| formula | symmetry | system | experiment | functional | remark | formation energy [eV/atom] |
|---|---|---|---|---|---|---|
| YTaO4 | Pmn2_1 | - | YTaO4 (M' monoclinic, P2/c): formation enthalpy = -2067 kJ/mol (powder, 298 K, oxide melt solution calorimetry with literature oxide enthalpies) | r²SCAN | - | -3.35 |
| PtSn2S6 | - | two-dimensional (2D) nanosheet | - | PBE | - | -0.41 |
| AuSb3 | P4/mmm | - | - | PET-OMat-S (machine-learned potential) | - | 0.06 |
| Sc2O2Te | I4/mmm | - | - | SevenNet-l3i5 (machine-learned potential) | - | -2.74 |
| ordered Na0.5Li0.5Se0.75S0.25 | P3m1 | - | - | PBEsol | doubtful: it includes the strain energy of another functional's geometry | -0.80 |
| Al4Sb3Bi | Cm | - | - | LAK | doubtful: it includes the strain energy of another functional's geometry | -0.13 |
| NbF5 | I4/m | - | NbF5 (C2/m): formation enthalpy = -1813.8 kJ/mol (298 K) | PBE+D3(BJ) | - | -3.01 |
| ordered W0.5Mo0.5S2 | P2/m | - | - | r2SCAN+rVV10 | doubtful: it includes the strain energy of another functional's geometry | -0.71 |
| K2PtSi2 | P-3m1 | - | - | r²SCAN | - | -0.07 |
| ordered Ba0.5Ca0.5SnO3 | Imm2 | - | - | PBE | - | -2.17 |
| Cr2HfAlN4 | P2/m | - | - | PET-OMat-S (machine-learned potential) | - | -0.96 |
| Sr5Cr2C6 | R-3m | - | - | PBE | - | 0.57 |
| Ba2NiVO6 | P4/mmm | - | - | LDA | doubtful | -2.76 |
| ordered Ge0.3Si0.7 | R3m | - | - | RPBE | doubtful: it includes the strain energy of another functional's geometry | 0.04 |
| AlGaMgO4 | R3m | - | - | PBEsol | doubtful: it includes the strain energy of another functional's geometry | -2.44 |
| SnSrTi2O6 | Amm2 | - | - | PBEsol | - | -2.82 |